Calculated properties

Crystal, Space group, Case, Theory, Result, lab value
Ni3Sn2Sb2, Cm, -, PET-OMat-S (machine-learned potential), GH 41.61 GPa; E_Hill 109.4 GPa, -
orthorhombic bismuth nickelate, -, -, CHGNet 0.3.0 (machine-learned potential), GH 33.53 GPa; E_Hill 88.66 GPa; ν (Hill average) 0.322; longitudinal acoustic velocity (polycrystalline average) 3.805 km/s; aggregate shear-wave velocity VS 1.950 km/s; Debye temperature ΘD from the average sound velocity 284.9 K, -
cubic cesium cadmium bromide, -, -, SevenNet-0 (machine-learned potential), GH 10.40 GPa; E_Hill 27.51 GPa; C11 44.02 GPa; C12 16.83 GPa; C44 8.68 GPa; ν (Hill average) 0.323, "CsCdBr3 (P63/mmc): shear modulus = 7.7 GPa (G66, approximate)"
InBSb₂, "P3m1, no. 156", -, PET-MAD-S 1.6 (machine-learned potential), GH 27.96 GPa; E_Hill 71.49 GPa; C11 77.49 GPa; C12 26.21 GPa; C13 40.74 GPa; C33 140.9 GPa, -
Ga₃As₂Sb, "I-4m2, no. 119", -, PBE+D3, GH 35.78 GPa; E_Hill 88.98 GPa; C11 110.8 GPa; C12 21.05 GPa; C13 41.31 GPa; C33 91.32 GPa, -
Bi₄PO₄Br, "C2/m, no. 12", -, PBEsol, GH 35.28 GPa; E_Hill 90.26 GPa, -
3R-copper scandium oxide, -, -, PET-MAD-S 1.6 (machine-learned potential), GH 51.49 GPa; E_Hill 138.2 GPa; C11 215.0 GPa; C12 67.16 GPa; C13 102.5 GPa; C33 411.8 GPa, -
ordered Sc₀.₇₅Ga₀.₂₅N, "Pm-3m, no. 221", on the lattice of Sc3InN4, PET-OMAD-S (machine-learned potential), GH 124.1 GPa; E_Hill 294.4 GPa; C11 281.5 GPa; C12 93.54 GPa; C44 149.5 GPa; ν (Hill average) 0.186, -
Fe₄Co₃Ni, "P4/mmm, no. 123", -, PET-OMat-S (machine-learned potential), GH 48.69 GPa; E_Hill 133.0 GPa; C11 181.7 GPa; C12 163.6 GPa; C13 154.3 GPa; C33 180.1 GPa, -
TaNb2PO10, P-4, -, PET-OMat-S+D3(BJ) (machine-learned potential), GH 44.85 GPa; E_Hill 102.9 GPa; C11 145.1 GPa; C12 -13.56 GPa; C13 22.09 GPa; C33 88.50 GPa, -
Hf₅WN₆, "P4/mmm, no. 123", -, MACE-MPA-0 (machine-learned potential), GH 114.6 GPa; E_Hill 305.2 GPa; C11 480.5 GPa; C12 251.4 GPa; C13 182.9 GPa; C33 519.2 GPa, -
La₂TiMoN₄, "P-6m2, no. 187", -, PET-MAD-S 1.6 (machine-learned potential), GH 107.3 GPa; E_Hill 270.5 GPa; C11 309.4 GPa; C12 94.75 GPa; C13 118.5 GPa; C33 439.4 GPa, -
CdZn₂Te₃, "P3m1, no. 156", -, Stillinger-Weber (force field), GH 20.58 GPa; E_Hill 54.26 GPa; C11 84.87 GPa; C12 37.83 GPa; C13 32.15 GPa; C33 75.58 GPa, -
TiSiC₂, "P3m1, no. 156", -, PET-OMAD-S (machine-learned potential), GH 79.96 GPa; E_Hill 209.3 GPa; C11 325.1 GPa; C12 111.8 GPa; C13 104.9 GPa; C33 347.8 GPa, -
zinc-blende indium phosphide, -, -, GFN1-xTB (tight binding), GH 26.00 GPa; E_Hill 69.19 GPa; C11 91.42 GPa; C12 56.32 GPa; C44 33.84 GPa; ν (Hill average) 0.331, "shear modulus = 34 GPa, Young's modulus = 89 GPa, C11 = 102.2 GPa (zinc-blende, single crystal, 298 K, average of three measurements, ultrasound velocity), C12 = 57.6 GPa (cubic ZnS structure), C44 = 45.6 GPa, Poisson's ratio = 0.369 (zincblende, 300 K, stress and strain within {111} plane; derived from measured elastic constants, ultrasonic wave velocity)"
NaLaZr₂O₆, "P4/mmm, no. 123", -, PBEsol, GH 77.58 GPa; E_Hill 201.7 GPa; C11 311.9 GPa; C12 65.53 GPa; C13 105.7 GPa, -
Li, Im-3m, -, PET-OMAD-S (machine-learned potential), GH 3.24 GPa; E_Hill 9.00 GPa; C11 13.54 GPa; C12 13.12 GPa; C44 9.83 GPa; ν (Hill average) 0.387, "shear modulus = 4.24 GPa (bcc, 298 K), Young's modulus = 11.5 GPa (bcc), C11 = 13.42 GPa (bcc, single crystal, 298 K), C12 = 11 GPa (single crystal, 300 K, adiabatic), C44 = 10.8 GPa (bcc, single crystal, 78 K, adiabatic), Poisson's ratio = 0.346 (Voigt-Reuss-Hill average of measured elastic constants)"
HfMoCN, "P3m1, no. 156", -, PET-MAD-S 1.6 (machine-learned potential), GH 150.2 GPa; E_Hill 379.7 GPa; C11 480.3 GPa; C12 203.2 GPa; C13 126.8 GPa; C33 539.8 GPa, -
CsCl-type CoTi, -, -, PET-OMat-S (machine-learned potential), GH 62.05 GPa; E_Hill 163.1 GPa; C11 221.3 GPa; C12 108.4 GPa; C44 66.10 GPa, "shear modulus = 54 GPa, Young's modulus = 143 GPa, C11 = 203 GPa (rectangular parallelepiped resonance), C12 = 129 GPa (rectangular parallelepiped resonance), C44 = 68 GPa (rectangular parallelepiped resonance)"
AuCuIn₄, "I422, no. 97", -, PET-OMat-S (machine-learned potential), GH 4.40 GPa; E_Hill 12.88 GPa; C11 75.03 GPa; C12 47.80 GPa; C13 58.00 GPa; C33 79.54 GPa, -
Al₁₂P₆As₃BiSb₂, "P1, no. 1", -, PET-OMat-S+D3(BJ) (machine-learned potential), GH 35.59 GPa; E_Hill 91.54 GPa; ν (Hill average) 0.286; longitudinal acoustic velocity (polycrystalline average) 5.772 km/s; aggregate shear-wave velocity VS 3.160 km/s; Debye temperature ΘD from the average sound velocity 368.6 K, -
rutile-type nickel fluoride, -, -, CHGNet 0.3.0 (machine-learned potential), GH 21.35 GPa; E_Hill 58.10 GPa; ν (Hill average) 0.360; longitudinal acoustic velocity (polycrystalline average) 4.591 km/s; aggregate shear-wave velocity VS 2.146 km/s; Debye temperature ΘD from the average sound velocity 318.3 K, "shear modulus = 45.2 GPa (single crystal, Voigt-Reuss-Hill average of measured single-crystal constants), Poisson's ratio = 0.331 (rutile, 300 K, Hill average from single-crystal elastic constants, ultrasonic pulse), longitudinal speed of sound = 6.147 km/s (rutile, 300 K, isotropic Hill average from single-crystal elastic constants, ultrasonic pulse), transverse speed of sound = 3.088 km/s (rutile, 300 K, isotropic Hill average from single-crystal elastic constants, ultrasonic pulse), Debye temperature = 461.9 K (rutile, 300 K, from elastic constants, from Hill average sound velocities at room temperature, ultrasonic pulse)"
HfPtS2Te2, Cm, -, PET-MAD-S 1.6 (machine-learned potential), GH 17.79 GPa; E_Hill 45.86 GPa, -
S, P3221, -, PBEsol, GH 8.48 GPa; E_Hill 21.66 GPa; C11 13.97 GPa; C12 5.79 GPa; C13 10.96 GPa, "S (Fddd): Young's modulus = 19.4 GPa; S (orthorhombic, Fddd): shear modulus = 5.3 GPa (single crystal, 298 K, isotropic aggregate value)"